Calculated properties

compound & symmetry & system & experiment & method & remark & highest Γ-point phonon frequency [1/cm] \\
\hline
AgAlSe2 & P3m1, No. 156 & +1.5% uniaxial strain along [1-100] & - & DFT-HSE06 & without LO-TO splitting & 365 \\
Sc4NbV3Si4 & I-42m & - & - & SevenNet-l3i5 (machine-learned potential) & without LO-TO splitting & 372 \\
SnTe & Pnma & - & - & PET-OMat-S (machine-learned potential) & without LO-TO splitting & 131 \\
ordered Cu2HgSi0.5Ge0.5S4 & Pm, No. 6 & -0.5% uniaxial strain along [100] & - & DFT-HSE06 & without LO-TO splitting & 517 \\
Ta2MoPd & P4/mmm, No. 123 & - & - & DFT-r2SCAN & without LO-TO splitting & 243 \\
Mg6CdZnSe8 & P4/mmm & - & - & DFT-PBEsol & without LO-TO splitting & 233 \\
RhSn2 & Fm-3m, No. 225 & +2% biaxial strain in the (001) plane & - & PET-MAD-S 1.6 (machine-learned potential) & without LO-TO splitting & 156 \\
Ba2Ag & R-3m, No. 166 & - & - & PET-OMAD-S (machine-learned potential) & without LO-TO splitting & 91 \\
KAgTe & P63/mmc, No. 194 & - & - & DFT-PBEsol & without LO-TO splitting & 146 \\
CuAlS2 & P63/mmc & +1.2% uniaxial strain along [11-20] & unstrained CuAlS2 (I-42d): highest zone-centre phonon 446 cm⁻¹ (single crystal, 300 K, Raman scattering) & DFT-r2SCAN & without LO-TO splitting & 499 \\
YAu4Ag2 & I4/mmm & - & - & PET-MAD-S 1.6 (machine-learned potential) & without LO-TO splitting & 216 \\
ordered ZnSe0.4Te0.6 & R3m, No. 160 & - & - & DFT-PBEsol & without LO-TO splitting & 224 \\
LiTaRuPb & F-43m, No. 216 & - & - & DFT-PBEsol & without LO-TO splitting & 397 \\
Pb3Mg2Se2Te3 & Imm2 & - & - & PET-MAD-S 1.6 (machine-learned potential) & without LO-TO splitting & 231 \\
Pb4CdSTe4 & R3m, No. 160 & - & - & DFT-PBEsol & without LO-TO splitting & 187 \\
TiMo4Al3 & I4/mmm, No. 139 & on the lattice of TiCu4Al3 & - & DFT-HSE06 & doubtful: it relaxed to a cell whose proportions differ from the given one's by over 8%; without LO-TO splitting & 398 \\